1. YMn2Si2 [I4/mmm]: phonons alone in PBEsol, with the spins held in order, at 300 K electron MFP for e-ph scattering ℓe-ph(300 K) 6.7 nm, phonon-limited electrical resistivity at 300 K 29.63 μΩ cm
2. MnFe₆Co₂ [C2/m]: phonons alone in PBEsol, with the spins held in order, at 300 K electron MFP for e-ph scattering ℓe-ph(300 K) 5.9 nm, phonon-limited electrical resistivity at 300 K 16.97 μΩ cm
3. MnFeNi₆ [P4/mmm]: phonons alone in PBEsol, with the spins held in order, at 300 K electron MFP for e-ph scattering ℓe-ph(300 K) 26.5 nm, phonon-limited electrical resistivity at 300 K 5.95 μΩ cm
4. cubic perovskite BaFeO₃: phonons alone in PBEsol, with the spins held in order, at 300 K electron MFP for e-ph scattering ℓe-ph(300 K) 2.2 nm, phonon-limited electrical resistivity at 300 K 84.36 μΩ cm
5. Fe₅Co₆Al [Immm]: phonons alone in PBEsol, with the spins held in order, at 300 K electron MFP for e-ph scattering ℓe-ph(300 K) 40.7 nm, phonon-limited electrical resistivity at 300 K 3.70 μΩ cm
6. Fe₅SiB₂ [I4/mcm]: phonons alone in PBEsol, with the spins held in order, at 300 K electron MFP for e-ph scattering ℓe-ph(300 K) 2.5 nm, phonon-limited electrical resistivity at 300 K 69.09 μΩ cm [experimental value: resistivity = 120 μΩ cm (polycrystal, 295 K)]
7. FeCoNi2 [Pmmn]: phonons alone in PBEsol, with the spins held in order, at 300 K electron MFP for e-ph scattering ℓe-ph(300 K) 57.4 nm, phonon-limited electrical resistivity at 300 K 2.58 μΩ cm
8. Fe₁₃Ga₃ [Amm2]: phonons alone in PBEsol, with the spins held in order, at 300 K electron MFP for e-ph scattering ℓe-ph(300 K) 8.3 nm, phonon-limited electrical resistivity at 300 K 27.44 μΩ cm
9. Cr23C6-type Fe₂₃B₆: phonons alone in PBEsol, with the spins held in order, at 300 K electron MFP for e-ph scattering ℓe-ph(300 K) 2.6 nm, phonon-limited electrical resistivity at 300 K 105.29 μΩ cm
10. Co₇Ni₈Ga [P4/mmm]: phonons alone in PBEsol, with the spins held in order, at 300 K electron MFP for e-ph scattering ℓe-ph(300 K) 39.0 nm, phonon-limited electrical resistivity at 300 K 5.62 μΩ cm
11. Fe6Ga2B [P-62m]: phonons alone in PBEsol, with the spins held in order, at 300 K electron MFP for e-ph scattering ℓe-ph(300 K) 9.0 nm, phonon-limited electrical resistivity at 300 K 20.71 μΩ cm
12. Mn₃Co₄Ge [I4/mmm]: phonons alone in PBEsol, with the spins held in order, at 300 K electron MFP for e-ph scattering ℓe-ph(300 K) 6.9 nm, phonon-limited electrical resistivity at 300 K 45.10 μΩ cm